Simulation summary

r2SCAN run on mullite-type Bi2Fe4O9, As(Bi), 1 in every 4 substituted (remark: not the ground state) finished: net spin moment of the cell = 40 μB, largest spin moment on one atom = 4.072 μB
PET-OMat-S (machine-learned potential) run on ScSbSe (space group P4/nmm) finished: lowest optical phonon at the zone centre (negative if imaginary) = 39.40 cm⁻¹
r2SCAN run on Nb6MoSn (space group Pm-3) finished: lattice constant a = 5.252 Å
HSE06 run on LiCa2TcH6 (space group Fm-3m), neutral O(i), 40-atom simulation cell finished: largest shift of a host atom = 2.410 Å
HSE06 run on La2RhNiB2N2 (space group P-4m2) finished: density of states within about 0.4 eV of the Fermi level = 0.224 states/eV per atom, shear modulus (Hill average) = 82.39 GPa, Young's modulus (Hill average) = 212.7 GPa, elastic constant C11 = 256.4 GPa, elastic constant C12 = 116.2 GPa, elastic constant C13 = 122.1 GPa
LDA run on In4Al2P3Sb3 (space group R3) finished: density of states within about 0.4 eV of the Fermi level = 0.111 states/eV per atom
HSE12s run on Tl5BiTe4, (110)-oriented slab, slab thickness of about 9 Å, surface indexed in the ordered cell finished: electron affinity = 3.5 eV
PBEsol run on CuBiMo2O8 (space group P1), neutral Bi(Mo) (5-fold site), 36-atom simulation cell finished: net spin moment of the cell = 1 μB, largest spin moment on one atom = 0.435 μB
LDA run on Ti3AgS6 (space group P-31c), neutral Ti(i), 40-atom simulation cell, with respect to the elemental phases (remark: doubtful: it includes the strain energy of another functional's geometry) finished: formation energy = -1.9 eV
HSE06 run on Na2CdBr4 (space group Cmmm), neutral Na(Cd), 28-atom simulation cell (remark: doubtful: the run may have ended in a false, metastable or unconverged electronic or spin state) finished: computed widest gap near the Fermi level = 4.330 eV
PBEsol run on BaRhIn2, (001)-oriented slab, ~8 Å thick, outermost In replaced by Ga finished: density of states within about 0.2 eV of the Fermi level = 0.401 states/eV per atom
r2SCAN-L run on ZrPt4Hg3Au (space group Fmm2) (remark: doubtful: it includes the strain energy of another functional's geometry) finished: energy of mixing from ZrPt4Au4 and ZrPt4Hg4 in the I4/mmm structure = -2.502 meV/atom
HSE03 run on Ni5Si2 (110) (space group Cccm), 10.0 Å thick film finished: density of states within about 0.2 eV of the Fermi level = 0.475 states/eV per atom
PBEsol run on Ni2Si (space group P4/nmm) finished: volume = 11 Å³ per atom; vs measured: Ni2Si (P63/mmc): volume 10.22 Å³/atom (diffraction)
HSE06 run on PtCu4 (110) (space group I4/mmm), 7.7 Å thick film finished: density of states within about 0.2 eV of the Fermi level = 0.284 states/eV per atom
PBEsol run on BaIrPtGa2 (space group P4/nmm) (remark: without LO-TO splitting) finished: highest zone-center phonon = 226 cm⁻¹
HISS+SOC run on InGa3P3Sb (space group P3m1) finished: computed band gap = 0.3 eV
mBEEF run on BaAg2Te2 (space group Pnma) finished: computed smallest direct gap = 1.126 eV
PET-MAD-S 1.6 (machine-learned potential) run on CaMgGa2 (space group P4/mmm), Al(Mg), 1 in every 8 substituted finished: substitution energy = 0.2 eV
r2SCAN run on tetragonal rutile VO2 (101), 7.2 Å thick film finished: surface energy = 1.1 J/m²
HSE06 run on Cd5S4Se (100) (space group I-4), 13.9 Å thick film finished: mean distance to the nearest neighbour = 2.472 Å, distance between the film's outermost nuclei = 13.72 Å, shortest distance between two atoms = 2.329 Å
HISS run on NaTbS2 (11-20) (space group R-3m), 4.0 Å thick film finished: ionization energy = 6.3 eV
revTPSS run on Sc2AsPO8 (space group Amm2) (remark: doubtful: it includes the strain energy of another functional's geometry) finished: formation energy = -2.5 eV per atom
SCAN run on SrAu4In (space group F-43m), K(Sr), 25% K-doped finished: density of states within about 0.4 eV of the Fermi level = 0.485 states/eV per atom
TM run on Sc3Cu4Si4 (space group C2/m), neutral V(Cu), 33-atom simulation cell, with respect to the elemental phases (remark: doubtful: it includes the strain energy of another functional's geometry) finished: formation energy = 1.6 eV
PET-OMat-S (machine-learned potential) run on LaNi4Si2 (space group I4/mcm), (101) surface, 12.8 Å film finished: surface energy = 1.4 J/m²
r2SCAN+SOC run on TiNb3C3 (space group R3m), neutral V(Ti), 28-atom simulation cell, with respect to the elemental phases finished: formation energy = 5.1 eV
MGGAC run on SnGeTe2 (space group Pmc2_1), ultrathin sheet, 2-layer-thick film (remark: doubtful: the cells may differ in a second way, such as a distortion that only some of them made, so their differences needn't come from the stated change) finished: electron affinity = 3.3 eV
HSE06 run on Mn4CoAl5 (110) (space group P4/mmm), 3.9 Å thick film finished: magnetic moment = 1.7 μB per atom
HSE06 run on Nb2W2S5Se3 (space group Cm), neutral V(S) (site 5 of 5), 24-atom simulation cell (remark: doubtful: the average over energy may be far from the value at the Fermi level itself, and can even change the other way) finished: density of states within about 0.4 eV of the Fermi level = 0.150 states/eV per atom
r2SCAN run on TiPdNiAu, (100)-oriented slab, ~8 Å thick, outermost Au replaced by Ag finished: computed band gap = 0.0 eV
HSE06 run on HfZrGe2As2 (space group P4mm), neutral Xe(i), 24-atom simulation cell finished: density of states within about 0.4 eV of the Fermi level = 0.227 states/eV per atom